Simulation summary

r2SCAN+U+rVV10 run on rhombohedral chromium(III) chloride finished: average volume of chromium atoms by Bader partitioning = 9.0 Å³, average volume of chlorine atoms by Bader partitioning = 26.6 Å³
r2SCAN meta-GGA run on monoclinic silica (P2/c) finished: volume per atom = 19 Å³/atom; vs observed: SiO2 (P3221): volume 12.56 Å³/atom (diffraction)
r2SCAN meta-GGA run on orthorhombic ScNiGa₃ (Pnma) finished: bulk resistivity times mean free path along the axis where the product is largest = 39.7 ×10⁻¹⁶ Ω m²
r2SCAN meta-GGA run on trigonal BaTiV₂O₈ (P3̄m1) finished: hole effective mass in the ab plane = 1.5 m0
r2SCAN+rVV10 run on tetragonal MgHg₂Cd₂Se₅ (I4̄m2) finished: average volume of magnesium atoms by Bader partitioning = 6.9 Å³, average volume of mercury atoms by Bader partitioning = 27.2 Å³, average volume of cadmium atoms by Bader partitioning = 22.2 Å³, average volume of selenium atoms by Bader partitioning = 35.2 Å³
r2SCAN meta-GGA run on WFeSi (F-43m) finished: splitting of the top two valence bands = 0.00 eV
r2SCAN meta-GGA run on monoclinic BaZrSi₂O₇ (C2) finished: E_hull = 76 meV per atom, cohesive energy (E_coh) = 6.63 eV per atom, crystal density = 4.44 g cm⁻³
r2SCAN meta-GGA run on orthorhombic InNbB₂O₆ (Pmn2₁) finished: magnitude of e²qQ/h at the Nb site = 23.8 MHz, Nb NQR frequency ν_NQR (highest line) = 3.95 MHz, zz component of the B electric-field-gradient tensor in its principal axis system = 2.54 ×10²¹ V/m², ηQ(B) = 0.27, magnitude of e²qQ/h at the B site = 2.49 MHz, B NQR frequency ν_NQR (highest line) = 1.26 MHz